First-principles data

ZrGeTe4 (Cmc2_1, #36) | r²SCANh | formation energy from the elements: -0.63 eV per atom
pseudo-hollandite TlCr5Se8 | r²SCANh | calculated direct band gap: 1.13 eV
monoclinic Ga2S3 (Cc) | r²SCAN+rVV10 (remark: without LO-TO splitting) | maximum zone-center phonon frequency (no LO-TO splitting): 406 cm⁻¹ [measured: highest zone-centre phonon 411 cm⁻¹ (powder, infrared spectroscopy)]
Co2TiGa (Fm-3m, #225) | HSE06+D3 | m_spin(Co): 1.53 Bohr magnetons